r2SCAN+rVV10 run on Y8Ge3PSe3 (space group R-3m, #166) finished: Vzz(Se) = -3.21 ×10²¹ V/m², Se quadrupolar asymmetry parameter ηQ = 0.02
r²SCAN run on Ag6CaGe2 (space group P4/mmm, #123) finished: Vzz(Ca) = 0.62 ×10²¹ V/m², Ca quadrupolar asymmetry parameter ηQ = 0.00, abs(CQ) for Ca = 0.609 MHz, position of the highest-frequency peak in the calcium NQR spectrum = 0.131 MHz, Vzz(Ge) = 5.49 ×10²¹ V/m², Ge quadrupolar asymmetry parameter ηQ = 0.00
r²SCAN run on Pb3Zr5O (space group P6_3/mcm, #193) finished: Vzz(Pb) = -31.7 ×10²¹ V/m², Pb quadrupolar asymmetry parameter ηQ = 0.87, Vzz(O) = 0.02 ×10²¹ V/m²
r2SCAN+U+rVV10 run on RbTlWBr6 (space group P-31c) finished: Vzz(Rb) = 1.56 ×10²¹ V/m², Rb quadrupolar asymmetry parameter ηQ = 0.00, abs(CQ) for Rb = 5.03 MHz, position of the highest-frequency peak in the rubidium NQR spectrum = 2.51 MHz, Vzz(Tl) = 7.69 ×10²¹ V/m², Tl quadrupolar asymmetry parameter ηQ = 0.00
r2SCAN+rVV10 run on NpYCs2Se4 (space group P2/m, #10) finished: Vzz(Y) = 1.62 ×10²¹ V/m², Y quadrupolar asymmetry parameter ηQ = 0.01
r2SCAN+rVV10 run on BiRbGe2Cl8 (space group P-1, #2) finished: Vzz(Rb) = -5.29 ×10²¹ V/m², Rb quadrupolar asymmetry parameter ηQ = 0.38, abs(CQ) for Rb = 17.1 MHz, position of the highest-frequency peak in the rubidium NQR spectrum = 8.74 MHz, Vzz(Bi) = -17.8 ×10²¹ V/m², Bi quadrupolar asymmetry parameter ηQ = 0.78
r²SCAN run on strontium carbonate (SrCO3) (space group P2_1/m, #11) finished: Vzz(Sr) = -3.05 ×10²¹ V/m², Sr quadrupolar asymmetry parameter ηQ = 0.86, abs(CQ) for Sr = 22.5 MHz, position of the highest-frequency peak in the strontium NQR spectrum = 3.51 MHz, Vzz(C) = 3.06 ×10²¹ V/m², C quadrupolar asymmetry parameter ηQ = 0.01; vs expt.: SrCO3 (Pnma): field gradient asymmetry = 0.16 (for Sr, by nuclear magnetic resonance, on a powder), quadrupole coupling = 8.4 MHz (for Sr, for ⁸⁷Sr, by nuclear magnetic resonance, on a powder)
r²SCAN run on ZnRhNb (space group Imm2, #44) finished: Vzz(Zn) = 2.63 ×10²¹ V/m², Zn quadrupolar asymmetry parameter ηQ = 0.75, abs(CQ) for Zn = 7.75 MHz, position of the highest-frequency peak in the zinc NQR spectrum = 2.14 MHz